DFT results

Q: What does rSCAN give for SrAgAs (space group I41md, No. 109) (remark: doubtful: it includes the strain energy of another functional's geometry)?
A: The total-energy difference E − E_P-6m2 is 19.70 meV atom⁻¹.

Experimentally, GeTe (Fm-3m) at ambient pressure has a volume of 26.81 Å³/atom (diffraction).
Task: estimate the r2SCAN+SOC result for cubic germanium monotelluride (space group Fm-3m, No. 225) (at 4 gigapascals).
Answer: cell volume per atom 25.0 A^3/atom

Q: What does HSEsol give for a sheet of vanadium trichloride (in the unit cell of TiCl3)?
A: The largest atomic spin magnetic moment is 1.887 Bohr magnetons.

Task: estimate the evGW0@r2SCAN result for Y3NbO7 (space group Cmcm) (+0.8% biaxial strain in the (001) plane).
Answer: computed minimum vertical band gap 5.199 eV

Task: estimate the PBEsol+DMFT result for Cu6SnO8 (space group Fm-3m, No. 225) (at 3 gigapascals).
Answer: largest paramagnetic-state d-shell local moment at long times 0.807 Bohr magnetons and largest instantaneous d-shell moment m_inst 0.925 Bohr magnetons

Task: estimate the DFT-PBEsol result for WOs2Ni (space group P4/mmm, No. 123) (in the unit cell of WFe2Ni).
Answer: C13 583.7 GPa, C33 933.2 GPa, C44 394.0 GPa, largest atomic spin magnetic moment 0.000 Bohr magnetons, ν (Hill average) 0.309 and longitudinal sound velocity vl (polycrystalline) 6.994 km s⁻¹

Q: What does DFT-HSE06 give for Ti2RhNiAg2Al2 (space group Fmm2) (remark: doubtful: it includes the strain energy of another functional's geometry)?
A: The ΔHf is -0.36 eV/atom.

Q: What does rVV10 give for C34H54Se2 (space group P-1, No. 2)?
A: The cell volume per atom is 8.2 A^3/atom.

Task: estimate the DFT-HSE06 result for InPbSb (space group P63mc, No. 186) (biaxially strained by -1.5% in the (0001) plane).
Answer: computed band gap Eg 0.00 eV

Q: What does DFT-r2SCAN give for Hg3ZnS2Se2 (space group P3m1) (-0.5% uniaxial strain along [1-100])?
A: The energy relative to the unstrained structure is 0.053 meV atom⁻¹ and the uniaxial stress σ (positive in tension) is -0.180 GPa.

Q: What does DFT-HSE06 give for Na2YScTe4 (space group P2/m, No. 10)?
A: The computed minimum vertical band gap is 1.639 eV.

Q: What does HISS give for ScMn2 (space group Fd-3m, No. 227)?
A: The computed band gap Eg is 0.00 eV.

Q: What does DFT-HSE06 give for Ba9Ge4O (space group I4/m, No. 87) (+0.5% [001] uniaxial strain)?
A: The cell volume per atom is 36.4 A^3/atom.

Task: estimate the DFT-PBEsol result for Zr2FeAu (space group Pmc21, No. 26).
Answer: ΔHf -0.36 eV/atom

Task: estimate the PET-OMat-S (machine-learned potential) result for In2GeS (space group Cm, No. 8).
Answer: cell volume per atom 29.5 A^3/atom

Q: What does r2SCAN-L give for RuFeP2 (space group P21/m, No. 11) (+1% (001) biaxial strain, out-of-plane dimension fixed)?
A: The DOS near EF (about ±0.2 eV) is 0.388 states/eV per atom, the degree of spin polarisation around EF is -23.66 % and the largest atomic spin magnetic moment is 0.487 Bohr magnetons.

Task: estimate the r2SCAN-L result for Rb2CoF4 (space group I4/mmm, No. 139) (+2% [110] uniaxial strain).
Answer: largest atomic spin magnetic moment 2.723 Bohr magnetons

Q: What does DFT-PBEsol give for LiMgAu8Zn2Ga4 (space group I4/mmm, No. 139) (in the unit cell of LiMgRh8Zn2Ga4)?
A: The DOS near EF (about ±0.4 eV) is 0.175 states/eV per atom.

Task: estimate the r2SCAN+D3(BJ)-ATM result for CdSbTe2Cl (space group C2/m, No. 12).
Answer: cell volume per atom 31.1 A^3/atom

Task: estimate the PET-OMat-S (machine-learned potential) result for Ni9AlSn2 (space group I4/mmm) (I4/mmm order with 67% unlike pairs).
Answer: K0 168 GPa

Task: estimate the DFT-r2SCAN result for CuSnSb2 (space group I-42d, No. 122) (remark: without LO-TO splitting).
Answer: highest-frequency Γ mode without LO–TO splitting 204 cm-1

Q: What does DFT (LDA) give for Cu2BiSbS2Cl4 (space group Amm2) (remark: doubtful: it relaxed to a cell whose proportions differ from the given one's by over 8%)?
A: The cell volume per atom is 19.6 A^3/atom.

Task: estimate the HSE06+D3 result for C18H10Cl2O2S2 (space group P-1, No. 2) (at 4 gigapascals).
Answer: d_max from O to its first coordination shell 1.224 Å and ΔV/V0 -17.36 %

As measured, SiO2 (alpha quartz, P3121) has a formation enthalpy of -910.94 kJ/mol.
Task: estimate the rev-vdW-DF2 result for fluorite-type silicon dioxide (space group Fm-3m, No. 225).
Answer: ΔHf -1.78 eV/atom